Calculated properties

When monoclinic YSc₂Pt₆Pd₃ [C2/m] is calculated with WC, the density of states within about 0.4 eV of the Fermi level is 0.702 states/eV per atom.

We ran GGA-PBEsol on tetragonal Pt₅SiP [P4/mmm] and found that its volume is 15 Å³ per atom.

We ran BEEF-vdW on cubic PtSb₂ [Fm3̄m] and found that its density of states within about 0.2 eV of the Fermi level is 0.358 states/eV per atom.

When tetragonal CaPtCuGe₂ [I4̄m2] is calculated with r²SCAN, the density is 8.130 g/cm³, the mean distance to the nearest neighbour is 2.626 Å, the lattice constant a is 4.215 Å, the lattice constant c is 10.21 Å and the mean distance from the Pt site to its 4 nearest neighbours is 2.474 Å.

We ran HSE06 on tetragonal Pb₃Zn₂Te₅ [I4̄m2] (same cell size and shape as Hg₃Zn₂Te₅) and found that its computed band gap is 0.4 eV.

When In3GaP3As [Cm] (-2.4% biaxial strain in the (001) plane) is calculated with GGA-PBEsol (remark: without LO-TO splitting), the highest zone-center phonon frequency is 365 cm⁻¹.

We ran GGA-PBEsol on trigonal NaHgInBr₆ [P312] and found that its shear modulus (Hill average) is 5.41 GPa, its Young's modulus (Hill average) is 14.76 GPa, its elastic constant C11 is 33.47 GPa, its elastic constant C12 is 20.74 GPa and its elastic constant C13 is 10.49 GPa.

When hexagonal La2O3 [P-3m1] (+1% uniaxial strain along [1-100]) is calculated with GGA-PBEsol, the volume is 16 Å³ per atom. In the lab, unstrained La2O3 (Ia-3) shows a volume of 18.62 Å³/atom (diffraction).

When monoclinic ordered Zr₀.₅Ti₀.₅Te₂ [P2/m] (+1.2% equibiaxial strain in (100)) is calculated with LDA, the volume is 27 Å³ per atom.

When monoclinic Mn₂AuC [C2/m] is calculated with GGA-PBEsol, the computed band gap is 0.0 eV.

We ran HSE06 on tetragonal ordered Sc₀.₈₇₅In₀.₁₂₅N [P4/mmm] and found that its lattice constant a is 3.186 Å, its lattice constant c is 18.07 Å, its density is 4.902 g/cm³ and its mean distance to the nearest neighbour is 2.235 Å.

When orthorhombic VNO₂F₆ [Cmmm] (P = 2 GPa) is calculated with r²SCAN+D3(BJ) (remark: doubtful), the lattice constant b is 6.410 Å, the shortest distance from N to its first shell of neighbours is 1.113 Å, the longest distance from N to its first shell of neighbours is 1.113 Å and the change in volume is -7.606 %.

We ran HSE06 on tetragonal Ir₅Cd [P4/mmm] (same cell size and shape as Pt₅Cd) and found that its density of states within about 0.2 eV of the Fermi level is 0.734 states/eV per atom.

When cubic ZnTa₂N₄ [Fd3̄m] is calculated with rev-vdW-DF2+U, the computed band gap is 0.3 eV.

We ran PBEsol+DMFT on monoclinic ZrNbPd₂Ga₂ [Pm] and found that its largest lasting moment of a d shell in the paramagnet is 0.194 μB, its largest instantaneous moment of a d shell is 1.763 μB and its mass enhancement of the quasiparticles is 1.085.

We ran r²SCAN on tetragonal BeAg₂SnS₄ [I4̄2m] and found that its volume is 21 Å³ per atom.